BC8 elemental silicon was studied in r2SCAN (remark: doubtful: two programs disagree under PBEsol; metallic, and in good metals electrons carry most of the heat; the lattice part leaves out scattering by electrons, so may be too high), where its mean lattice thermal conductivity at 300 K equals 35.52 W/(m K) and its mean lattice thermal conductivity at 300 K with a single isotope of each element equals 36.70 W/(m K). Experiment gives Si (Ia-3) a thermal conductivity of 20 W/(m K) (polycrystal, 300 K, measured total). wurtzite boron monoarsenide (#186) was studied in PET-OMAD-S+D3(BJ) (machine-learned potential), where its mean lattice thermal conductivity at 300 K equals 638.6 W/(m K), its lattice thermal conductivity across the c axis at 300 K equals 652.6 W/(m K), its lattice thermal conductivity along the c axis at 300 K equals 610.6 W/(m K) and its mean lattice thermal conductivity at 300 K with a single isotope of each element equals 693.3 W/(m K). Measurements on BAs (F-43m) find a thermal conductivity of 1320 W/(m K) (295 K) and a thermal conductivity of 1160 W/(m K) (295 K, time-domain thermoreflectance). Measurements on BAs (zincblende, F-43m) find a thermal conductivity of 1260 W/(m K) (single crystal, 298 K, isotopically pure 10B, highest of many spots, time-domain thermoreflectance). Within PET-OMAD-S (machine-learned potential), ordered GaAs0.75Sb0.25 (#115) is found to have a mean lattice thermal conductivity at 300 K of 18.55 W/(m K), a lattice thermal conductivity across the c axis at 300 K of 19.93 W/(m K), a lattice thermal conductivity along the c axis at 300 K of 15.80 W/(m K) and a mean lattice thermal conductivity at 300 K with a single isotope of each element of 18.84 W/(m K). zinc blende magnesium selenide (-2.25% biaxial strain in the (110) plane) was studied in PBEsol (remark: doubtful), where its mean lattice thermal conductivity at 300 K equals 16.58 W/(m K) and its mean lattice thermal conductivity at 300 K with a single isotope of each element equals 17.63 W/(m K). Within r2SCAN, the magnesium zinc oxide Mg5ZnO6 (#123) (+3% biaxial strain in the (001) plane) is found to have a mean lattice thermal conductivity at 300 K of 14.90 W/(m K), a lattice thermal conductivity across the c axis at 300 K of 16.44 W/(m K), a lattice thermal conductivity along the c axis at 300 K of 11.83 W/(m K) and a mean lattice thermal conductivity at 300 K with a single isotope of each element of 15.28 W/(m K). Within PET-MAD-S 1.6 (machine-learned potential), ordered AlAs0.5Sb0.5 (#160) (+0.5% uniaxial strain along [11-20]) is found to have a mean lattice thermal conductivity at 300 K of 37.89 W/(m K), a lattice thermal conductivity across the c axis at 300 K of 40.54 W/(m K), a lattice thermal conductivity along the c axis at 300 K of 32.59 W/(m K) and a mean lattice thermal conductivity at 300 K with a single isotope of each element of 38.56 W/(m K). Within PBEsol, CdZnS2 (R3m) (remark: doubtful) is found to have a mean lattice thermal conductivity at 300 K of 7.490 W/(m K), a lattice thermal conductivity along the c axis at 300 K of 5.832 W/(m K) and a mean lattice thermal conductivity at 300 K with a single isotope of each element of 7.758 W/(m K). Within PBEsol, As1 B2 P1 (#115) is found to have a mean lattice thermal conductivity at 300 K of 389.9 W/(m K), a lattice thermal conductivity across the c axis at 300 K of 417.2 W/(m K), a lattice thermal conductivity along the c axis at 300 K of 335.3 W/(m K) and a mean lattice thermal conductivity at 300 K with a single isotope of each element of 418.9 W/(m K). ordered Mg0.25Zn0.75S (#38) was studied in PET-OMat-S (machine-learned potential), where its mean lattice thermal conductivity at 300 K equals 9.196 W/(m K) and its mean lattice thermal conductivity at 300 K with a single isotope of each element equals 9.446 W/(m K). Within PET-OMAD-S (machine-learned potential), As2 Ga3 Sb1 (#36) is found to have a mean lattice thermal conductivity at 300 K of 14.74 W/(m K) and a mean lattice thermal conductivity at 300 K with a single isotope of each element of 14.94 W/(m K). cubic cadmium difluoride (-2.25% uniaxial strain along [111]) was studied in PET-MAD-S 1.6 (machine-learned potential), where its mean lattice thermal conductivity at 300 K equals 4.755 W/(m K), its lattice thermal conductivity across the c axis at 300 K equals 4.416 W/(m K), its lattice thermal conductivity along the c axis at 300 K equals 5.433 W/(m K) and its mean lattice thermal conductivity at 300 K with a single isotope of each element equals 4.772 W/(m K). Measurements on unstrained CdF2 (Fm-3m) find a thermal conductivity of 4.4 W/(m K) (300 K, steady-state longitudinal heat flow). CuAlTe2 (I-42d) (at 1.5 GPa) was studied in PET-OMAD-S (machine-learned potential), where its mean lattice thermal conductivity at 300 K equals 10.00 W/(m K), its lattice thermal conductivity across the c axis at 300 K equals 10.22 W/(m K), its lattice thermal conductivity along the c axis at 300 K equals 9.566 W/(m K) and its mean lattice thermal conductivity at 300 K with a single isotope of each element equals 10.20 W/(m K). Experimentally, CuAlTe2 (chalcopyrite, I-42d) at ambient pressure has a thermal conductivity of 0.032 W/(cm K) and a thermal conductivity of 0.0325 W/(cm K). Within PET-OMat-S (machine-learned potential), CuPt-type GaSb0.5As0.5 (1 + 1 superlattice) is found to have a mean lattice thermal conductivity at 300 K of 16.23 W/(m K), a lattice thermal conductivity across the c axis at 300 K of 17.12 W/(m K), a lattice thermal conductivity along the c axis at 300 K of 14.46 W/(m K) and a mean lattice thermal conductivity at 300 K with a single isotope of each element of 16.52 W/(m K). Within PET-OMAD-S (machine-learned potential), the yttrium aluminum nitride YAlN2 (#156) (-1% biaxial strain in the (10-10) plane) is found to have a mean lattice thermal conductivity at 300 K of 19.21 W/(m K), a lattice thermal conductivity across the c axis at 300 K of 20.55 W/(m K), a lattice thermal conductivity along the c axis at 300 K of 16.53 W/(m K) and a mean lattice thermal conductivity at 300 K with a single isotope of each element of 19.21 W/(m K). Within PET-OMat-S (machine-learned potential), ordered Sc0.25In0.25Al0.5N (#12) (at 4 GPa) is found to have a mean lattice thermal conductivity at 300 K of 12.71 W/(m K) and a mean lattice thermal conductivity at 300 K with a single isotope of each element of 12.72 W/(m K). Within PET-OMat-S (machine-learned potential), ordered Ga0.5Al0.5N (#166) (+0.8% uniaxial strain along [11-20]) is found to have a mean lattice thermal conductivity at 300 K of 12.41 W/(m K), a lattice thermal conductivity across the c axis at 300 K of 12.68 W/(m K), a lattice thermal conductivity along the c axis at 300 K of 11.88 W/(m K) and a mean lattice thermal conductivity at 300 K with a single isotope of each element of 12.47 W/(m K). 1T-HfSe2 (P-3m1) was studied in r2SCAN+D3(BJ), where its mean lattice thermal conductivity at 300 K equals 8.276 W/(m K), its lattice thermal conductivity across the c axis at 300 K equals 11.41 W/(m K), its lattice thermal conductivity along the c axis at 300 K equals 2.006 W/(m K) and its mean lattice thermal conductivity at 300 K with a single isotope of each element equals 8.363 W/(m K). Within PET-MAD-S 1.6 (machine-learned potential), Al2 As2 Ga1 P1 (#119) (+1% uniaxial strain along [001]) is found to have a mean lattice thermal conductivity at 300 K of 34.13 W/(m K), a lattice thermal conductivity across the c axis at 300 K of 38.51 W/(m K) and a mean lattice thermal conductivity at 300 K with a single isotope of each element of 34.62 W/(m K). rutile tin(IV) oxide (+1.5% biaxial strain in the (100) plane) was studied in PET-OMat-S+D3(BJ) (machine-learned potential), where its mean lattice thermal conductivity at 300 K equals 32.89 W/(m K), its lattice thermal conductivity across the c axis at 300 K equals 28.36 W/(m K), its lattice thermal conductivity along the c axis at 300 K equals 41.95 W/(m K) and its mean lattice thermal conductivity at 300 K with a single isotope of each element equals 34.41 W/(m K). Measurements on unstrained SnO2 (P42/mnm) find a thermal conductivity of 30.3 W/(m K) (ceramic, 311 K, 98% SnO2, bulk density 6.62 g/cm3) and a thermal conductivity of 98 W/(m K) (along c, 300 K). Measurements on unstrained SnO2 (rutile, P42/mnm) find a thermal conductivity of 55 W/(m K) (in the basal plane). zircon-type scandium orthovanadate (#141) was studied in PET-MAD-S 1.6 (machine-learned potential), where its mean lattice thermal conductivity at 300 K equals 4.385 W/(m K), its lattice thermal conductivity across the c axis at 300 K equals 4.229 W/(m K), its lattice thermal conductivity along the c axis at 300 K equals 4.696 W/(m K) and its mean lattice thermal conductivity at 300 K with a single isotope of each element equals 4.390 W/(m K). Within PET-OMAD-S+D3(BJ) (machine-learned potential), 4H-stannic sulfide (#186) is found to have a mean lattice thermal conductivity at 300 K of 10.03 W/(m K), a lattice thermal conductivity across the c axis at 300 K of 13.95 W/(m K), a lattice thermal conductivity along the c axis at 300 K of 2.196 W/(m K) and a mean lattice thermal conductivity at 300 K with a single isotope of each element of 10.31 W/(m K). Experiment gives SnS2 (P-3m1) a thermal conductivity of 3.45 W/(m K) (nanostructure, 16 nm, in the basal plane, 295 K, microfabricated thermoelectric measurement platform). Within PBEsol, the beryllium mercury zinc telluride BeHg2Zn2Te5 (#160) (remark: doubtful) is found to have a mean lattice thermal conductivity at 300 K of 1.943 W/(m K), a lattice thermal conductivity across the c axis at 300 K of 2.319 W/(m K), a lattice thermal conductivity along the c axis at 300 K of 1.192 W/(m K) and a mean lattice thermal conductivity at 300 K with a single isotope of each element of 1.976 W/(m K). indium orthoniobate (#30) was studied in PET-MAD-S 1.6 (machine-learned potential), where its mean lattice thermal conductivity at 300 K equals 8.200 W/(m K) and its mean lattice thermal conductivity at 300 K with a single isotope of each element equals 8.205 W/(m K). Within PET-MAD-S 1.6 (machine-learned potential), Ga3AsSb2 (Imm2) is found to have a mean lattice thermal conductivity at 300 K of 22.11 W/(m K) and a mean lattice thermal conductivity at 300 K with a single isotope of each element of 22.52 W/(m K).